Simulation summary

When L21 SnHfCo2 (double counting: fixed, kelvin: 600) is calculated with PBEsol+DMFT at 600 K with a fixed double counting, paramagnetic, the computed paramagnetic-phase band gap from dynamical mean-field theory is 0.0 eV, the effective mass enhancement from dynamical mean-field theory is 2.1, the electronic specific heat coefficient γ per formula unit from dynamical mean-field theory is 24.7 mJ/(mol K²), the largest screened local moment along one axis from paramagnetic DMFT is 0.6 μ_B and the largest instantaneous local magnetic moment along one axis from DMFT is 1.44 μ_B.

When CaHgO2 [R-3m] is calculated with r2SCAN+rVV10, the density is 6.68 g/cm^3, the energy relative to the most stable decomposition products is -90 meV/atom and the E_coh per atom is 4.12 eV atom⁻¹.

Measurements on SrCuSeF (P4/nmm) find a band gap of 2.8 eV (film, UV-vis-NIR optical transmission). We ran DD-r2SCANH with spin-orbit coupling on SrCuSeF [P4/nmm] and found that its computed energy gap is 3.0 eV.

We ran r2SCAN on In3Zn2Cu3S8 [P-4] and found that its total magnetic moment per atom is 0.0 Bohr magnetons per atom.

When ordered LiCd0.5Zn0.5P [R3m] is calculated with HSE06, the computed smallest direct gap is 1.78 eV and the density is 4.07 g/cm^3.

When orthorhombic yttrium nickelate is calculated with HSE06, the E_g^HSE06 is 0.88 eV.

When NaLiSO4 (hexagonal, P31c) is measured, the density is 2.54 g/cm³. We ran HSE06 on lithium sodium sulfate (NaLiSO4) [Cc] and found that its computed smallest direct gap is 7.24 eV, its density is 2.37 g/cm^3 and its energy relative to the most stable decomposition products is 16 meV/atom.

We ran HSE06 on monoclinic lutetium oxyfluoride and found that its computed smallest direct gap is 6.55 eV.

We ran r2SCAN+rVV10 on InCd2AgSe4 [Pmn2_1] and found that its volume is 28 Å³ per atom.

When FeOCl-type titanium nitride iodide is calculated with HSE06+D3, the total magnetic moment per atom is 0.0 Bohr magnetons per atom.

We ran r2SCAN+U on MnHPO3 [R-3] and found that its density is 3.10 g/cm^3.

We ran r2SCAN on Ce4SrO9 [I-4] and found that its high-frequency dielectric constant ε_∞ (r2SCAN) is 5.87.